Formula; Space group; System; Method; Remark; Result; measured
wurtzite cadmium sulfide; P63mc; (10-10)-oriented surface, t_film = 14.3 Å; LDA; -; theoretical smallest direct gap 1.210 eV; bulk CdS (P63mc): band gap 2.42 eV
ordered NaCl0.5Br0.5; R-3m; -; LDA; -; "lattice constant a 3.978 Å; lattice constant c 19.49 Å"; -
Hf2TiSe6; C2/m; sheet, 2L; r2SCAN+D3(BJ); -; ionization energy 5.68 eV; -
ordered CdS0.5Se0.5; P3m1; V_Cd (q = 0) (next to 3 S and 1 Se), 36-atom supercell; PBEsol; -; "theoretical widest gap near the Fermi level 0.912 eV; theoretical gap between filled and empty levels 0.000 eV"; -
Pt2Mo-type VNi2; -; (001)-oriented surface, t_film = 15.0 Å; PBEsol; -; density of states within about 0.2 eV of the Fermi level 1.101 states/eV per atom; -
GaAl2N3; P3m1; P substituting for N (site 5 of 6), 1 in 24; PBE; -; "lattice constant a 3.185 Å; lattice constant c 15.46 Å; mean distance from the doped site to its 4 nearest neighbours 2.184 Å; change in volume per atom 2.873 %"; -
Ge5Si; P3m1; P_Si, 1/4 substitution; MACE-MPA-0+D3(BJ) (machine-learned potential); -; substitution energy 0.01 eV; -
HfC; P63/mmc; (0001) surface, 7.0 Å film; WC; doubtful: it includes the strain energy of another functional's geometry; surface energy 1.82 J/m2; HfC (phase not stated): mean surface energy 1.825 J/m² (1773 K, multiphase equilibrium)